{"formula": "W₃MoGeSi₇", "sg": "I4mm", "case": "biaxially strained by +1.5% in the (110) plane", "xc": "PBE", "a [angstrom]": 4.602, "cell parameter along the c axis [angstrom]": 16.06, "mass density [g/cc]": 8.956, "mean nearest-neighbor separation [angstrom]": 2.635, "d_min(Si–first shell) [angstrom]": 2.614, "distance from silicon to the furthest atom in its first coordination sphere [angstrom]": 2.755}
{"formula": "Cu2WS4", "case": "sheet", "xc": "r²SCAN", "a [angstrom]": 5.421, "mean nearest-neighbor separation [angstrom]": 2.255, "thickness t measured between outermost atomic centres [angstrom]": 2.577, "d_min(W–first shell) [angstrom]": 2.233, "distance from tungsten to the furthest atom in its first coordination sphere [angstrom]": 2.233}
{"formula": "Sn₃Ge₃Si₄", "sg": "Imm2", "case": "-0.75% uniaxial deformation along [010]", "xc": "PBE", "a [angstrom]": 4.147, "lattice parameter b [angstrom]": 4.147, "cell parameter along the c axis [angstrom]": 29.79, "mass density [g/cc]": 4.449, "mean nearest-neighbor separation [angstrom]": 2.508, "d_min(Sn–first shell) [angstrom]": 2.589}
{"formula": "beta-TaNO", "sg": "P2₁/c", "case": "-3.6% uniaxial deformation along [001]", "xc": "PBE", "a [angstrom]": 5.031, "lattice parameter b [angstrom]": 5.118, "cell parameter along the c axis [angstrom]": 5.034, "mass density [g/cc]": 10.96, "mean nearest-neighbor separation [angstrom]": 2.043, "d_min(N–first shell) [angstrom]": 2.059, "measured": "TaNO (baddeleyite (monoclinic), P21/c): a = 4.967, b = 5.035, c = 5.183 Å (300 K, powder XRD, on the paper's own axes)"}